[PBEsol] Mn3WO6 [R-3] (remark: not the ground state): largest spin moment on one atom = 4.094 μB [expt.: Mn3WO6 (Ni3TeO6-type, R3): ordered moment = 4.4 μB (for Mn, 5 K, neutron powder diffraction)]
[HSE12] cubic FeLu2S4 [Fd-3m]: largest spin moment on one atom = 3.556 μB
[DD-RSH-CAM] 3R-CuYO2, Rh_Cu center, Rh doping level: 25% (remark: doubtful: differences from other cells or methods may come from unequal k-meshes, smearings or other settings): largest spin moment on one atom = 1.503 μB
[r²SCAN] tetragonal Al3Mn4Ta [P4/mmm], (110)-oriented surface, film 4.2 angstroms in thickness: largest spin moment on one atom = 3.857 μB
[vdW-DF2] MnAg3F7, film, in (010) orientation,, approximately 11 Å thick, indexed in the unit cell of the ordered structure: largest spin moment on one atom = 2.615 μB
[PBEsol] monoclinic PrLiO2 [P21/c], (010)-oriented surface, film 6.0 angstroms in thickness: largest spin moment on one atom = 1.757 μB
[r²SCAN] infinite-layer CuSrO2 [P4/mmm], Mo_Sr center, 1/8 substitution (remark: doubtful: differences from other cells or methods may come from unequal k-meshes, smearings or other settings): largest spin moment on one atom = 1.301 μB
[vdW-DF2] CoSb2O3Br2 [P-1], sheet, 2 layers (remark: not the ground state): largest spin moment on one atom = 2.497 μB
[HSEsol] monoclinic cesium plutonyl chloride (Cs2PuO2Cl4) [C2/m], (001)-oriented surface, film 17.7 angstroms in thickness: largest spin moment on one atom = 1.678 μB
[HSE06] monoclinic Cu2Ge3O8 [C2/m] (remark: not the ground state): largest spin moment on one atom = 0.784 μB
[HSE06] rhombohedral ZrBi2CaO6 [R3], neutral Zr_Bi center (site 2 of 2), supercell of 30 atoms (remark: doubtful: differences from other cells or methods may come from unequal k-meshes, smearings or other settings): largest spin moment on one atom = 0.209 μB
[optB86b-vdW+U] FeCl3 [P1]: largest spin moment on one atom = 3.976 μB [expt.: FeCl3 (rhombohedral): ordered moment = 4.3 μB (for Fe, neutron diffraction)]
[r2SCAN+rVV10] RbNiInCl6 [P312]: largest spin moment on one atom = 1.628 μB
[PBEsol] tetragonal TaYbBa2O6 [I4/mmm], neutral v_Ba center, supercell of 30 atoms: largest spin moment on one atom = 0.949 μB
[HSE06] MnGe4Se5 [I4]: largest spin moment on one atom = 4.470 μB
[HSE12s] SrNiF4, (010) film, about 7 Å thick (on the ordered crystal's own axes), with H for the outermost F: largest spin moment on one atom = 1.645 μB
[LDA+U] monoclinic CuSO3 [C2/m]: largest spin moment on one atom = 0.549 μB
[r²SCAN] trigonal NiSn2F6 [P-3], (10-10)-oriented surface, film 10.1 angstroms in thickness: largest spin moment on one atom = 1.734 μB
[MS-B86bl] orthorhombic InCrSe3 [Cmc21]: largest spin moment on one atom = 3.106 μB
[PBEsol] monoclinic Sr2CN2ClBr [Cm], S_Cl center, 1/6 substitution (remark: doubtful: two programs disagree under PBEsol): largest spin moment on one atom = 0.628 μB
[HSE06] orthorhombic GaMnMg2N4 [Pmn21]: largest spin moment on one atom = 1.863 μB
[PBEsol] Cs4FeO3 [P-1]: largest spin moment on one atom = 3.013 μB
[PBEsol+D3] PbFCl-type terbium oxychloride: largest spin moment on one atom = 5.969 μB
[HSE06] trigonal chromium sulfide chloride (CrSCl) [P3m1], 2D slab, layer count 2: largest spin moment on one atom = 3.018 μB